Compound	Symmetry	Case	Method	Remark	Result	measured
bare noncrystalline HfO2	-	tetrakis(dimethylamido)hafnium adsorbed, in-plane cell area 1.19 nm²	r2SCAN+rVV10	one patch of a glass that a learned potential made; the adsorbed molecule has a nearly broken bond	molecular adsorption energy (negative if bound) -3.91 eV	-
amorphous SiO2 with 4.1 OH/nm²	-	1,3-diisopropylimidazol-2-ylidene adsorbed, in-plane cell area 1.45 nm²	transition-state theory on HSE06-D3(BJ)//r2SCAN+rVV10	not checked against measurements; one patch of a glass that a learned potential made; the slab has a lower form	Arrhenius desorption activation energy of the intact molecule at 250 °C 1.58 eV; log10 of the first-order rate constant for molecular desorption in s⁻¹ at 150 °C -0.5; log10 of the first-order rate constant for molecular desorption in s⁻¹ at 250 °C 3.1; log10 of the first-order rate constant for molecular desorption in s⁻¹ at 350 °C 5.5; log10 of the first-order rate constant for molecular desorption in s⁻¹ at 450 °C 7.3	-
fluorinated silica glass (SiOF) at 7 at.% F (simulated as Si36F8O68)	-	one H2O molecule, energetically preferred site in one glass model, centered 3.23 Å from the nearest atom of the unperturbed network, closest approach H–F at 2.33 Å, guest at rest	r2SCAN+rVV10	the glass is a bond-switching model	guest harm. vib. freq. (7th highest, glass fixed) 90 cm^-1; guest harm. vib. freq. (8th highest, glass fixed) 80 cm^-1	-
the reaction CH2NH2* → CHNH2* + H* on Si-terminated C54-TiSi2(111)	-	-	optB88-vdW//rev-vdW-DF2	the same calculation in rev-vdW-DF2 missed its lab check	forward barrier E_a,fwd, referenced to the adsorbed reactant 1.05 eV	-
TiN(111) terminated by a full O overlayer where the next N plane would sit, with one H per three O	-	MoF6 adsorbed, 0.93 nm² supercell, gas pressure 10 Pa	transition-state theory on rev-vdW-DF2//r2SCAN+rVV10	not checked against measurements; includes a rearrangement of the surface	log₁₀ of the equilibrium fractional surface coverage of the undissociated molecule at 250 °C, reactions excluded -0.1	-
BH3* → BH2* + H* on Mo(110) precovered with 10.7 F/nm²	-	slab cell with a surface area of 1.12 nm²	RPBE//rev-vdW-DF2	the layer rearranges into a higher form than its reference, and a lower one may exist; the layer has a lower arrangement that the search missed	forward barrier E_a,fwd, referenced to the adsorbed reactant 0.17 eV; E_a,rev (from separately adsorbed products) 0.49 eV	-
the reaction TaI2* → TaI* + I* on Al-terminated Al3Ta(110)	-	-	rev-vdW-DF2	this method missed its lab check	forward barrier E_a,fwd, referenced to the adsorbed reactant 0.68 eV	-
zinc-blende GaSb	-	Sb-site Ge, N_defect = 1e20 cm^-3, charge state -1, free-carrier scattering omitted	r2SCAN + T-matrix and Boltzmann transport	this method missed its lab check on dopants that give free carriers	mode-averaged phonon scattering rate at 0.5 THz due solely to defect-induced mass disorder 0.0091 ns⁻¹; mode-averaged phonon scattering rate at 1 THz due solely to defect-induced mass disorder 0.18 ns⁻¹; mode-averaged phonon scattering rate at 1.5 THz due solely to defect-induced mass disorder 2.1 ns⁻¹; mode-averaged phonon scattering rate at 2 THz due solely to defect-induced mass disorder 8.9 ns⁻¹; mode-averaged phonon scattering rate at 3 THz due solely to defect-induced mass disorder 2.7 ns⁻¹	-
oxidation of the Si–Si bond in the silicon cluster model SiH(SiH3)2-SiH3 by HO2⁻ in aqueous solution	-	3 additional explicit water molecules, 1 M etchant, stepwise oxidation	PBE0-D3(BJ)/SMD//B3LYP-D4	this method missed its lab check; the change with temperature is unreliable	log10 of the Eyring rate constant per bond (s⁻¹) at 80 °C and 1 M etchant 6.0	-
gas-phase ion-pair formation e⁻ + Zr(NCO)(OMe)3 → Zr(OMe)3⁺ + NCO⁻ + e⁻	-	-	PBE0-D3(BJ)//ωB97X-D3(BJ)	not checked against measurements	thermochemical threshold E_th(0 K) 7.64 eV	-
oxygen vacancy near the a-Al2O3/a-In3GaZn2O8 interface	-	site in the amorphous In3GaZn2O8 film, 2.6 Å off interface 1, bonds to 3 indium and 1 zinc	HISS	one site in one model; a metastable level in HSE06; the glass itself may hold the carrier; the defect moves or rebonds away from this site; not converged with the cell's size; a lower structure may be missing; the same calculation in HSE06 missed its lab check	(+2/+1) charge transition level above the VBM of amorphous In3GaZn2O8 2.74 eV	-
initially unpassivated copper (100) surface with chlorine adsorbed to an areal density of 3.9 atoms/nm²	-	reaction HCl(g) → Cl(surface) + 1/2 H2(g), 1.01 nm² slab cell	r2SCAN+rVV10	this method missed its lab check	mean reaction energy between zero coverage and this coverage -1.54 eV	-
InGaZnO4 in a low-density amorphous state at 5.24 g/cm³	-	Zn atom (bonded to 4 O at 1.90 to 2.06 Å), defect-free quenched configuration #3	r²SCAN	such values missed their lab check; a learned potential made the glass	⁶⁷Zn quadrupolar coupling constant C_Q 13.3 MHz; asymmetry η_Q of the quadrupole coupling tensor 0.88	-
Al(CH3CH(CH2)CH3)Cp adsorbed on Al/Ni-terminated NiAl(110)	-	-	rev-vdW-DF2	this method missed its lab check	formation energy referenced to solid Al and gas-phase CH4 and H2 7.00 eV	-
amorphous multicomponent oxide with In, Ga and Zn cations in a mole ratio of 4:1:1	-	O atom (bonded to 2 In, 1 Ga and 1 Zn; 2.55 Å from the defect) at an O vacancy holding two H (charge 0; as two H on metals; the missing O was bonded to 3 In and 1 Ga; nearest metals In at 2.2 Å, In at 2.2 Å, In at 2.2 Å, Ga at 2.3 Å and In at 3.1 Å)	HSE06 on r2SCAN geometries	such values missed their lab check; a learned potential made the glass	nuclear quadrupole coupling constant C_Q of ¹⁷O 4.58 MHz	-
4H-SiC	-	interstitial W atom	DD-RSH-CAM	a lower state may be missing; spin-orbit coupling matters here, and is left out; less sure for a partly filled d or f shell; this method missed its lab check	ε(+3/+2) − E_v 0.70 eV; E_c − ε(+3/+2) 2.63 eV; ε(+2/+1) − E_v 1.30 eV; E_c − ε(+2/+1) 2.03 eV; ε(+1/0) − E_v 2.06 eV; E_c − ε(+1/0) 1.28 eV	-
ferroelectric Pca2_1 Hf0.5Zr0.5O2(001) film sandwiched between Mo(110) electrodes under short-circuit conditions	-	8 cation planes thick, ordered alloy, bcc Mo strained to fit the film, single domain, polarization counted from cubic fluorite, with Si in place of all the outermost cations at its top interface	PBEsol on r2SCAN+rVV10 geometries	not checked against measurements; an interface reacted	difference in electron barrier height averaged over both contacts (upward minus downward polarisation) -0.27 eV; energy of the up-polarized state relative to the down-polarized state 0.15 J/m²	-
amorphous multicomponent oxide with In, Ga and Zn cations in a mole ratio of 1:3:6	-	metal with a share of the trapped electrons at interstitial H (charge -1; with two electrons trapped on metals)	r²SCAN	such values missed their lab check; a learned potential made the glass; some sites include a lasting rearrangement of the glass; most sites are probably less stable than at charge +1	mean absolute ⁷¹Ga NQCC (C_Q) across 5 sites where that atom is Ga 21.0 MHz; magnitude of the weakest ⁷¹Ga NMR quadrupolar coupling C_Q among 5 such Ga sites 17.1 MHz; max abs(C_Q) of ⁷¹Ga for 5 sites with Ga as that atom 24.3 MHz; 1σ spread in the absolute ⁷¹Ga quadrupole coupling constant C_Q across 5 sites where the atom is Ga 3.0 MHz	-
Mg3Pd	P63cm	-	r²SCAN	-	a 7.952 Å; cell parameter along the c axis 8.405 Å	a = 7.987, c = 8.422 Å (293 K, diffraction)
reaction SiBr* → Br* + Si* on Si-terminated hexagonal MoSi2(10-11)	-	-	harmonic transition-state theory on rev-vdW-DF2	this method missed its lab check on barriers	log10(k_f/s⁻¹) at 200 °C 6.8; log10(k_f/s⁻¹) at 300 °C 7.8; log10(k_f/s⁻¹) at 400 °C 8.5	-
ScF3(100) at its fivefold site	-	reaction Sc* + TMEDA(g) → Sc(TMEDA)* (TMEDA = tetramethylethylenediamine) at a top Sc atom (originally bonded to 5 F), 1.62 nm² slab cell	RPBE//r2SCAN+rVV10	not checked against measurements	ligand-uptake reaction energy 0.00 eV	-
β-Si3N4(0001) with 6.0 NH2 and 6.0 NH per nm²	-	reaction N-Si(SiCl3)Cl2* + NH3 → N-Si(SiCl3)Cl(NH2)* + HCl (co-reactant's ligand exchange; following N-H* + Si2Cl6 → N-Si(SiCl3)Cl2* + HCl; the grafted Si is bonded to one NH of the surface; SiCl3 = trichlorosilyl), 1.50 nm² cell	r2SCAN+rVV10	the saddle may be that of another motion	ΔZPE‡ (transition state minus adsorbed state) -0.09 eV; ZPE(TS) − ZPE(separated reactants) 0.07 eV	-
gaseous AlH2(NH3)	-	name: amminedihydridoaluminium	ωB97M-V//ωB97X-D3(BJ)	-	Al(3p) character of the attached electron's orbital after anion fragmentation 56 %; Al(3s) character of the attached electron's orbital after anion fragmentation 29 %; H(1s) character of the attached electron's orbital after anion fragmentation 12 %; root-mean-square radius of the orbital occupied by the excess electron in the dissociated anion 2.0 Å	-
stack of monoclinic ZrO2(001) on amorphous SiO2	-	interface ID: 2	r²SCAN	one small model of the interface; the same calculation in HSE06 missed its lab check	valence band offset (VBM of monoclinic ZrO2 less that of amorphous SiO2) 0.47 eV; conduction band offset (CBM of amorphous SiO2 less that of monoclinic ZrO2) 1.74 eV	-